HSE06 predicts that CCa<sub>2</sub>N<sub>2</sub>Te (No. 10) has a calculated band-gap energy of 2.04 eV.
HSE06 predicts that In2ZrBr6 (Fm-3m) has a calculated band-gap energy of 3.32 eV.
GW (G0W0@r2SCAN) gives BeClH (No. 36) (start: r²SCAN) a calculated band-gap energy of 8.73 eV.
HSE06 gives Br<sub>2</sub>IZr (No. 59) a calculated band-gap energy of 0.88 eV.
PBE gives AgCd2GaS4 (Pmn21) a calculated band-gap energy of 1.02 eV. Experimentally, it has a band gap of 2.28 eV (single crystal, 297 K, optical absorption edge).
HSE06 gives BrGa<sub>3</sub>I<sub>2</sub>Te<sub>3</sub> (No. 157) a calculated band-gap energy of 2.08 eV.
r2SCAN+U gives CsMnO2 (C2/c) a calculated band-gap energy of 2.65 eV.
HSE06 gives kalistrontite (K<sub>2</sub>O<sub>8</sub>S<sub>2</sub>Sr) a calculated band-gap energy of 8.05 eV.
DD-RSH-CAM with spin-orbit coupling predicts that Sr3Ga2P4 (Pnnm) has a calculated band-gap energy of 1.30 eV.
PBE predicts that Na<sub>3</sub>NiH<sub>5</sub> (sodium nickel hydride) (No. 129) has a calculated band-gap energy of 0.36 eV.
an optimally tuned hybrid with spin-orbit coupling predicts that chalcopyrite AlCuS<sub>2</sub> has a calculated band-gap energy of 3.57 eV. In the lab, AlCuS2 (I-42d) shows a band gap of 3.5 eV (optical absorption and thermoreflectance).
HSE06 gives AsS<sub>3</sub>Tl<sub>3</sub> (No. 161) a calculated band-gap energy of 1.85 eV.